Calculated properties

Measurements on Ag2HgO2 (P43212) find a volume of 16.05 Å³/atom (diffraction). At the r²SCAN level, tetragonal Ag2HgO2 (space group No. 96) shows an average volume per atom of 16.2 Å3/atom.

According to r²SCAN, a V_N^{×} center in ζ-Mn2N (nitrogen-rich environment) has an E_form of 1.34 eV.

At the the study of doping limits (r²SCAN, against HSE06's band edges) level, tetragonal ZnIn2SnAs4 (space group No. 121) shows an EC − EF at the n-type doping limit of -0.43 eV and an EF − EV at the p-type doping limit of 0.06 eV.

According to r²SCAN, a V_O^{×} center in β-BiNbO4 has a net magnetic moment of the vacancy supercell relative to the pristine supercell of 0.00 μB.

At the r²SCAN level, a H_i center in tetragonal Ti4Ga2AlGe5 (space group No. 119) shows a binding energy for single-H insertion of -0.10 eV, an excess volume of the cell with one added H atom over the pristine cell of 2.0 Å³ and a M_tot(host cell + one H atom) − M_tot(host cell) of 0.00 μB.

At the r²SCAN level, LuPt3B (space group P4mm) shows an equilibrium crystal shape (ECS) elongation of 1, an equilibrium crystal shape (ECS) flatness of 1.17, an area-weighted mean surface energy from the Wulff construction of 1.58 J/m², a formation energy E_f of 5 nm NPs of -0.781 eV per atom and a sphericity of the equilibrium crystal shape of 0.93.

At the r²SCAN+rVV10 level, tetragonal Ac5SiSe4 (space group No. 87) shows a shear modulus μ of 34 GPa and an E of 87 GPa.

According to r²SCAN, the (11-20) surface plane of α-Ti (remark: on (11−20)) has a kinetic barrier to dissociation of surface-bound H2O with the r2SCAN meta-GGA of 0.30 eV, a r²SCAN transition state energy for dissociative chemisorption of H2O of -0.668 eV and a final-state energy for H2O dissociation onto adjacent sites (r2SCAN) of -2.48 eV.

According to r²SCAN, CsCl-type RuSi has a bulk modulus B of 281 GPa.

According to RPBE, cubic IrBe (space group No. 221) (remark: −0.27 eV on another face) has an adsorption energy of atomic nitrogen at the GGA-RPBE level of -0.04 eV.

Experiment gives CoCr2O4 (Fd-3m) a band gap of 2.5 eV (single crystal, 10 K, optical conductivity onset from reflectivity). At the r²SCAN+U level, spinel CoCr2O4 (space group No. 227) shows a theoretical Eg of 2.66 eV.

At the r²SCAN with independent particles and HSE06's gap level, orthorhombic Sc2TiO5 (space group No. 36) (gap: HSE06, wavelength: 589, thickness: 500) shows a difference in optical absorption threshold between polarizations of 0.30 eV, an optical absorption coefficient α at 589 nm of 0.00 per μm, a photovoltaic efficiency limit for an absorber thickness of 500 nm of 0.0 %, an ion-clamped dielectric constant within the independent-particle approximation (IPA) of 4.06 and a Vd of 31.0.